Calculations on Ca2ZrSnN4 (P2/m) with HSE06 yield a volume of 13.1 Å3/atom.

Calculations on Ni2Si (P4/nmm) with r²SCAN+SOC yield a volume of 11.2 Å3/atom. Experiment gives Ni2Si (P63/mmc) a volume of 10.22 Å³/atom (diffraction).

Calculations on NbRh2Hg (Fmmm) with r2SCAN yield a volume of 15.9 Å3/atom.

Calculations on In4GaP2Sb3 (R3m) with HSE06 yield a volume of 29.9 Å3/atom.

Calculations on La2AsTe (R-3m) (+1% biaxial strain in the (11-20) plane) with r²SCAN+SOC yield a volume of 32.3 Å3/atom.

Calculations on Cs3RbNa2Sb2 (P3m1) with r2SCAN yield a volume of 44.9 Å3/atom.

With PBEsol, we obtain for MnCuGa (P63/mmc) (+1.6% biaxial strain in the (11-20) plane) a volume of 12.9 Å3/atom.

With PET-OMat-S (machine-learned potential), we obtain for HfPdGeSi (Pmn21) a volume of 17.6 Å3/atom.

With r2SCAN, we obtain for Ge3PO4F3 (P1) a volume of 16.3 Å3/atom.

With PBEsol, we obtain for ordered Ga0.125Al0.875N (Cmmm) (-2% biaxial strain in the (001) plane) a volume of 8.1 Å3/atom.

With PET-OMat-S (machine-learned potential), we obtain for NbNi5 (F-43m) a volume of 11.9 Å3/atom.

Calculations on NbB2 (I41/amd) with LAK yield a volume of 9.4 Å3/atom.

With r²SCAN+D3(BJ)-ATM, we obtain for Cd3HgSe3Te (Cm) a volume of 30.1 Å3/atom.

With rev-vdW-DF2, we obtain for Al4P3N (R3m) a volume of 18.1 Å3/atom.

Calculations on TiSiSb (P4/nmm) with PET-MAD-S 1.6 (machine-learned potential) yield a volume of 17.9 Å3/atom.

Calculations on KTlS (P21/m) with mBEEF yield a volume of 32.9 Å3/atom.

With PET-OMAD-S (machine-learned potential), we obtain for sulvanite-type Cu3VTe4 (P-43m) a volume of 24.6 Å3/atom.

With BEEF-vdW, we obtain for SnI2 (C2/m) a volume of 43.4 Å3/atom.

Calculations on InSi2 (R-3m) with OFR2 yield a volume of 20.9 Å3/atom.

Calculations on InNbCu4 (F-43m) with r2SCAN yield a volume of 14.1 Å3/atom.

With r2SCAN, we obtain for LuGaSe2 (Pm) a volume of 21.4 Å3/atom.

With PBEsol, we obtain for Zr2N (Pnnm) a volume of 15.7 Å3/atom.

Calculations on Ga3AlNSb3 (Pm) with r²SCAN+D4 yield a volume of 22.9 Å3/atom.

Calculations on Al2BP2As (P3m1) with PBEsol yield a volume of 18.2 Å3/atom.

Calculations on RuRhInSn (F-43m) with PET-OMat-S (machine-learned potential) yield a volume of 17.0 Å3/atom.

Calculations on cubic perovskite SrHfO3 (at 10 GPa) with BLYP yield a volume of 13.8 Å3/atom.

With AM05, we obtain for ZnCo3Al2 (P4/mmm) a volume of 11.2 Å3/atom.

With PBEsol+D3(BJ), we obtain for LiInAs (P-3m1) a volume of 21.6 Å3/atom.

Calculations on HfSe (P63/mmc) with PET-MAD-S 1.6 (machine-learned potential) yield a volume of 19.2 Å3/atom.

With HSE06, we obtain for InAl3AsSb3 (R3m) a volume of 28.9 Å3/atom.

With PET-MAD-S 1.6 (machine-learned potential), we obtain for Ag3TiF7 (R3m) (+2% uniaxial strain along [11-20]) a volume of 13.2 Å3/atom.

Calculations on ZnTa2S6 (P42/mnm) with PBEsol yield a volume of 19.8 Å3/atom.